First-principles data

Q: What does DFT-PBEsol give for CrP2Ru (space group Pmc21, #26)?
A: The volume is 12 Å³/atom.

Q: What does DFT-PBEsol give for CdPb2S2Se (space group Immm, #71)?
A: The volume is 24 Å³/atom.

Q: What does DFT-PBEsol give for hexagonal LiO (space group P63/mmc, #194)?
A: The volume is 8 Å³/atom.
Measurements on it find a volume of 8.47 Å³/atom (diffraction).

Q: What does PET-MAD-S 1.6 (machine-learned potential) give for As4B3Ga3P2 (space group P3m1, #156)?
A: The volume is 17 Å³/atom.

Q: What does DFT (LDA) give for TiReS3Se (space group R3m)?
A: The volume is 17 Å³/atom.

Task: estimate the rev-vdW-DF2 result for Li2N2C2SO (space group Pm).
Answer: volume 15 Å³/atom

Q: What does r²SCAN+rVV10 give for SbS2 (space group C2/m)?
A: The volume is 25 Å³/atom.

Task: estimate the DFT (r2SCAN) result for Ca3SeTe2 (space group P-3m1, #164).
Answer: volume 30 Å³/atom